compound & space group & case & experiment & method & remark & result \\
\hline
GeBiInTe4 & I-4m2, No. 119 & at 4 GPa & - & PBEsol & doubtful & density of states N(E) averaged over approximately EF ± 0.2 eV 0.279 states/eV per atom \\
cubic SrRuO3 & Pm-3m & at 5 GPa & SrRuO3 (perovskite, Pnma) at ambient pressure: ordered moment = 1.4 μB (for Ru, neutron diffraction) & PBE & - & density of states N(E) averaged over approximately EF ± 0.2 eV 0.554 states/eV per atom; DOS spin polarization near EF 4.42 %; largest atomic spin magnetic moment 0.858 Bohr magnetons \\
PtNiAl2 & P2_1, No. 4 & -1.6% (010) biaxial strain & - & PBE & - & density of states N(E) averaged over approximately EF ± 0.2 eV 0.221 states/eV per atom; strain energy per atom 6.750 meV/atom; average in-plane stress (σxx + σyy)/2 (tensile > 0) -5.048 GPa \\
NdAlSi & I4_1md, No. 109 & +1.5% (001) biaxial strain & - & PBE & - & density of states N(E) averaged over approximately EF ± 0.2 eV 1.350 states/eV per atom; DOS spin polarization near EF 75.95 %; largest atomic spin magnetic moment 3.065 Bohr magnetons; strain energy per atom 3.626 meV/atom; average in-plane stress (σxx + σyy)/2 (tensile > 0) 1.867 GPa \\
GeSi4C4Sn & Imm2, No. 44 & +2% (001) biaxial strain & - & r2SCAN & - & density of states N(E) averaged over approximately EF ± 0.2 eV 0.090 states/eV per atom \\
Ni2GeSi & Pmc21 & - & - & LDA & - & density of states N(E) averaged over approximately EF ± 0.2 eV 0.272 states/eV per atom \\
PtIr3GeSi3 & Pm & - & - & PBEsol & - & density of states N(E) averaged over approximately EF ± 0.2 eV 0.254 states/eV per atom \\
PtCuAl & F-43m & - & - & PBE & - & density of states N(E) averaged over approximately EF ± 0.2 eV 0.421 states/eV per atom; average electron speed at the Fermi level 8.774 10⁵ m/s \\
CoIr3Ni2Si3 & P3m1, No. 156 & - & - & r2SCAN & - & density of states N(E) averaged over approximately EF ± 0.2 eV 0.485 states/eV per atom; DOS spin polarization near EF -21.03 %; largest atomic spin magnetic moment 1.407 Bohr magnetons \\
B1 InN & - & uniaxially strained by +0.8% along [001] & - & PBE & doubtful & density of states N(E) averaged over approximately EF ± 0.2 eV 0.017 states/eV per atom \\
T′-La2CuO4 & - & uniaxially strained by +0.5% along [100] & - & PBE+D3 & doubtful & density of states N(E) averaged over approximately EF ± 0.2 eV 0.136 states/eV per atom \\
Sn4SiGe5 & Imm2, No. 44 & +1.5% (001) biaxial strain & - & PBE & - & density of states N(E) averaged over approximately EF ± 0.2 eV 0.106 states/eV per atom; strain energy per atom 3.166 meV/atom; average in-plane stress (σxx + σyy)/2 (tensile > 0) 1.195 GPa \\
TaNbRu5Ir & Pmm2, No. 25 & - & - & r2SCAN & - & density of states N(E) averaged over approximately EF ± 0.2 eV 1.032 states/eV per atom \\
MnFeCo3Ni3 & P-4m2, No. 115 & - & - & r2SCAN & - & density of states N(E) averaged over approximately EF ± 0.2 eV 0.609 states/eV per atom; largest atomic spin magnetic moment 3.607 Bohr magnetons \\
Hg2B & P4_2/mnm, No. 136 & - & - & PBE+D3(BJ) & - & density of states N(E) averaged over approximately EF ± 0.2 eV 0.339 states/eV per atom \\
HfPt3Si4 & Pm, No. 6 & uniaxially strained by +0.8% along [100] & - & r2SCAN & - & density of states N(E) averaged over approximately EF ± 0.2 eV 0.444 states/eV per atom; strain energy per atom 0.479 meV/atom; longitudinal stress in uniaxial tension (+) or compression (−) 1.139 GPa \\
Ni & - & +1.5% [110]/[001] shear strain & unstrained Ni (Fm-3m): ordered moment = 0.62 μB (for Ni, neutron scattering) & PBE & - & density of states N(E) averaged over approximately EF ± 0.2 eV 1.694 states/eV per atom; average electron speed at the Fermi level 2.751 10⁵ m/s; DOS spin polarization near EF -79.55 %; largest atomic spin magnetic moment 0.627 Bohr magnetons; strain energy per atom 1.004 meV/atom; shearing stress 1.979 GPa \\
Si3GeSn2 & Imm2 & +2% biaxial strain in the (001) plane, other dimensions held & - & r2SCAN & doubtful & density of states N(E) averaged over approximately EF ± 0.2 eV 0.031 states/eV per atom \\
CoFe & Pm-3m & at 6 GPa & CoFe (Pm-3m) at ambient pressure: ordered moment = 2.9 μB (for Fe) & r2SCAN & - & density of states N(E) averaged over approximately EF ± 0.2 eV 0.354 states/eV per atom; DOS spin polarization near EF -22.46 %; largest atomic spin magnetic moment 3.065 Bohr magnetons \\
CSi2 & P-3m1, No. 164 & uniaxially strained by +1.5% along [11-20] & - & PBE & - & density of states N(E) averaged over approximately EF ± 0.2 eV 0.203 states/eV per atom \\
bcc Fe & Im-3m, No. 229 & - & ordered moment = 2.2 μB (for Fe, polarized neutron diffraction), plasma energy = 3.94 eV (from infrared Drude fit, optical) & RPBE & - & density of states N(E) averaged over approximately EF ± 0.2 eV 0.994 states/eV per atom; average electron speed at the Fermi level 3.780 10⁵ m/s; DOS spin polarization near EF 39.61 %; largest atomic spin magnetic moment 2.254 Bohr magnetons; direction-averaged ωp 6.495 eV; directionally averaged resistivity–mean free path product 5.650 10⁻¹⁶ Ω m² \\
ScTaN2 & P63/mmc & +3% shear strain between [0001] and [1-100] & - & PBEsol & - & density of states N(E) averaged over approximately EF ± 0.2 eV 0.019 states/eV per atom; strain energy per atom 6.113 meV/atom; shearing stress 6.170 GPa \\
CrFeBr4 & Cm, No. 8 & - & - & rev-vdW-DF2 & - & density of states N(E) averaged over approximately EF ± 0.2 eV 0.733 states/eV per atom; DOS spin polarization near EF -41.05 %; largest atomic spin magnetic moment 3.615 Bohr magnetons \\
TiN & - & lattice fixed to that of HfN & - & r2SCAN & - & density of states N(E) averaged over approximately EF ± 0.2 eV 0.505 states/eV per atom; average electron speed at the Fermi level 6.241 10⁵ m/s \\